compound & symmetry & system & method & remark & result & experimental value \\
\hline
WInOBr4 & C2/m & -4.5% biaxial strain in the (100) plane, other dimensions held & rev-vdW-DF2 & - & density of electronic states g(E) within roughly 0.2 eV on either side of the Fermi level 0.760 states/eV per atom; strain energy 59.10 meV/atom; average in-plane stress (tensile positive) -9.165 GPa & - \\
NpSe & Pm-3m & - & DFT (r2SCAN) & - & density of electronic states g(E) within roughly 0.2 eV on either side of the Fermi level 1.663 states/eV per atom; avg. Fermi velocity v_F 1.120 10⁵ m/s; spin polarization near the Fermi level 96.81 %; highest spin moment of any atom 4.489 μ_B & NpSe (Fm-3m): ordered moment 1.3 μB (for Np) \\
NbMo & Imm2 & - & AM05 & - & density of electronic states g(E) within roughly 0.2 eV on either side of the Fermi level 0.633 states/eV per atom & - \\
CaCr2In4 & I4/mmm & - & DFT (LDA) & not the ground state & density of electronic states g(E) within roughly 0.2 eV on either side of the Fermi level 0.684 states/eV per atom; spin polarization near the Fermi level -21.03 %; highest spin moment of any atom 3.310 μ_B & - \\
HfZn7 & Fm-3m & - & DFT-PBEsol & - & bulk modulus B 94 GPa & - \\
MgTaCo4Ga2 & P4/mmm & - & DFT (r2SCAN) & - & mass per unit volume 9.628 g/cm3; average nearest-neighbor distance ⟨d_NN⟩ 2.527 Å; a 4.163 Å; lattice parameter c 5.776 Å; mean Ta-site bond distance (CN = 8) 2.522 Å & - \\
TaAu3 & P-6m2 & - & DFT-PBEsol & - & density of electronic states g(E) within roughly 0.2 eV on either side of the Fermi level 0.453 states/eV per atom; avg. Fermi velocity v_F 6.096 10⁵ m/s; modulus of rigidity (Hill average) 38.58 GPa; Young's modulus (Voigt–Reuss–Hill average) 108.1 GPa; second-order elastic constant C11 224.6 GPa; second-order elastic constant C12 166.5 GPa & - \\
ScSb & Pm-3m & - & DFT (r2SCAN) & - & calculated band gap 0.00 eV & - \\
ordered Fe3Al0.75Ga0.25 & Imm2 & spins alternating (010) planes & DFT-PBEsol & - & magnetic moment 0.02 μB/atom & - \\
V4C2GaSn & P-6m2 & - & hybrid DFT (HSE06) & - & min. optical phonon freq. at Γ (imag. as negative) 89.50 cm^-1 & - \\
BaGe4O9 & P321 & -1.6% biaxial strain in the (11-20) plane & DFT (r2SCAN) & - & static dielectric constant ε_0 10.7 & - \\
La3PbN2 & I4/mmm & - & PET-OMat-S (machine-learned potential) & without LO-TO splitting & highest Γ-point phonon frequency 425 cm^-1 & - \\